Ga3B2NP4 in R3m, (11-20) face, 5.2 Å film by HISS+SOC → calculated direct band gap 0.923 eV
Zr2TiO6 in P42/mnm, (100) face, 9.5 Å film by HISS+SOC → calculated direct band gap 5.491 eV
K2CdSnS4 in I-42m by HSE06 → calculated direct band gap 3.310 eV
B4P2AsSb in Cm by HSE03 → calculated direct band gap 1.468 eV
Ag3AsSe4 in Pmn21, (100) face, 15.9 Å film by HSE06 → calculated direct band gap 1.376 eV
ordered Cs0.25Rb0.75Au in R-3m by HISS → calculated direct band gap 1.970 eV, hole effective mass (harmonic mean over directions) 0.173 m_0
Zn2Ge3O8 in C2/m, (100) face, 4.8 Å film by HISS → calculated direct band gap 5.686 eV
SrCa2Te3 in Immm, (001) face, 13.6 Å film by vdW-DF3-opt2 → calculated direct band gap 1.380 eV
ordered CuIn0.5Al0.5Te2 in I-4, (100) face, 12.2 Å film by HSE06 → calculated direct band gap 1.787 eV
Rb2PdO2 in Immm, (010) face, 9.2 Å film by HSE06 → calculated direct band gap 1.569 eV
ordered Hg0.75Zn0.25Te in R3m, (11-20) face, 4.5 Å film by HSE06 → calculated direct band gap 2.180 eV
wolframite-type ScTaO4 in P2/c, (110) surface, 3.7 Å film by HSE03 → calculated direct band gap 5.139 eV
hafnium(IV) oxide in Pbcn by r2SCAN → calculated direct band gap 5.330 eV; vs observed: HfO2 (phase not stated): smallest direct gap 5.9 eV
beta-cristobalite-type germanium(IV) oxide in I-42d, (110) face, 9.0 Å film by PBE0@PBE → calculated direct band gap 5.002 eV; vs observed: bulk GeO2 (rutile, P42/mnm): band gap 4.6 eV (single crystal, spectroscopic ellipsometry)
tetragonal calcium wolframate, (101) face, 9.5 Å film by HSE06 → calculated direct band gap 5.798 eV
Rb2LiVS4 in Fddd, (010) face, 6.5 Å film by HISS → calculated direct band gap 3.256 eV
Sn4PtS9Se in Cm, 2D sheet, 1 layer by optB86b-vdW → calculated direct band gap 1.499 eV
MgCu2SiS2Se2 in Fmm2 by r2SCAN → calculated direct band gap 1.670 eV
NaH2I in P21/m by HSE06+D3 → calculated direct band gap 5.474 eV
MgMn2O8 in P-3m1 by HSEsol → calculated direct band gap 2.856 eV
SnH2F2 in P21 by LDA → calculated direct band gap 3.937 eV
Sb6S2Se2Te5 in C2/m by HSE06+D3(BJ) → calculated direct band gap 0.662 eV
ordered Cd0.5Hg0.5Se in Cm, (010) face, 8.7 Å film by HSE06 → calculated direct band gap 1.648 eV
Sr4Bi2O in I4mm, (100) face, 5.0 Å film by HSE06 → calculated direct band gap 0.924 eV
ramsdellite TiO2 in Pnma by HSE03 → calculated direct band gap 3.925 eV; vs observed: TiO2 (anatase, I41/amd): smallest direct gap 3.5 eV
SiAsS in P-1, sheet, 1 layer by HSE06+D3 → calculated direct band gap 3.092 eV, hole effective mass (harmonic mean over directions) 1.595 m_0
ordered LiTe0.5S1.5 in P21/c, (001) face, 11.5 Å film by rMS-RPBEl → calculated direct band gap 1.165 eV; vs observed: bulk LiTe0.5S1.5 (P21/c): band gap 1.95 eV (powder, diffuse reflectance)
ThCu2P2 in P-3m1, (11-20) surface, 4.0 Å film by HSE06 → calculated direct band gap 1.227 eV
silver orthotellurate in R-3 by HSE03 → calculated direct band gap 1.636 eV
Sr2CuGaO3S in P4/nmm, (100) surface, 7.7 Å film by r2SCAN → calculated direct band gap 0.417 eV; vs observed: bulk Sr2CuGaO3S (P4/nmm): band gap 2.43 eV (powder, diffuse reflectance)
ordered AlAs0.6Sb0.4 in Imm2, (010) face, 10.4 Å film by HSE06 → calculated direct band gap 1.596 eV
Al3AsSb2 in I-4m2, (100) surface, 6.4 Å film by r2SCAN → calculated direct band gap 0.637 eV